Calculated properties

DFT (PBE) predicts that Au3 La3 Sb4 [I4̄3d] has an atomic volume of 26.8 Å3/atom.
DFT (r2SCAN) predicts that Ba2CaAl3Si3 [P63/mcm] has an atomic volume of 26.2 Å3/atom.
DFT (r2SCAN) gives Au1 F8 Pb1 [P1] (no spin) an atomic volume of 15.6 Å3/atom.
r²SCAN+rVV10 predicts that Ba1 Pb1 Te4 Tl2 [I4̄2m] has an atomic volume of 34.5 Å3/atom.
DFT (r2SCAN) gives La2 N2 W1 [P4/nmm] an atomic volume of 18.1 Å3/atom.
DFT (r2SCAN) gives Cs2 F6 Hg1 Pd1 [I4/mmm] an atomic volume of 19.4 Å3/atom.
r²SCAN+rVV10 gives Cr1 I1 Se1 [Pmmn] an atomic volume of 27.4 Å3/atom.
In experiments on Ge3 V5 (P63/mcm), the volume is 14.23 Å³/atom (diffraction). DFT (r2SCAN) gives Ge3 V5 [I4/mcm] (no spin) an atomic volume of 13.6 Å3/atom.
DFT (r2SCAN) gives Cs4 F5 K1 [I4/m] an atomic volume of 25.5 Å3/atom.
DFT (r2SCAN) predicts that SrCaGa2Al2 [P-6m2] has an atomic volume of 25.3 Å3/atom.
r²SCAN+U predicts that Mn1 O4 Tc2 [Fd3̄m] has an atomic volume of 11.7 Å3/atom.
DFT (r2SCAN) gives In1 Pt2 Zr1 [P6₃/mmc] an atomic volume of 18.7 Å3/atom.
hybrid DFT (HSE06) gives Ag1 Ba2 Li1 P2 [P6̄m2] an atomic volume of 25.8 Å3/atom.
DFT (r2SCAN) gives Ba1 Cu6 S4 [I4/mmm] an atomic volume of 16.4 Å3/atom.
DFT (r2SCAN) predicts that I2 La3 N5 Zr2 [I4/mmm] has an atomic volume of 21.6 Å3/atom.
DFT (PBE) predicts that Al1 F6 Li1 Mn1 [R3] has an atomic volume of 11.6 Å3/atom.
r²SCAN+rVV10 gives Sc1 Se3 Y1 [Pnma] an atomic volume of 23.2 Å3/atom.
r²SCAN+U+rVV10 predicts that I3 Na1 V1 [R3c] has an atomic volume of 32.7 Å3/atom.
hybrid DFT (HSE06) gives PbAuF3 [I4/mmm] an atomic volume of 17.9 Å3/atom.
DFT (PBE) gives Ba1 Pb1 Pd1 [P6₃/mmc] an atomic volume of 32.1 Å3/atom.
In experiments on GaO(OH) (Pnma), the volume is 8.21 Å³/atom (303 K, diffraction). r²SCAN+D4 predicts that beta-gallium oxide hydroxide has an atomic volume of 7.8 Å3/atom.
DFT (PBEsol) predicts that tavorite-type Fe(SO4)(OH) [C2/c] has an atomic volume of 10.6 Å3/atom.
r²SCAN+D3 gives Cl4 Gd1 La3 O4 [P4mm] an atomic volume of 18.8 Å3/atom.
r²SCAN+U predicts that YMnOsO6 [P312] has an atomic volume of 11.9 Å3/atom.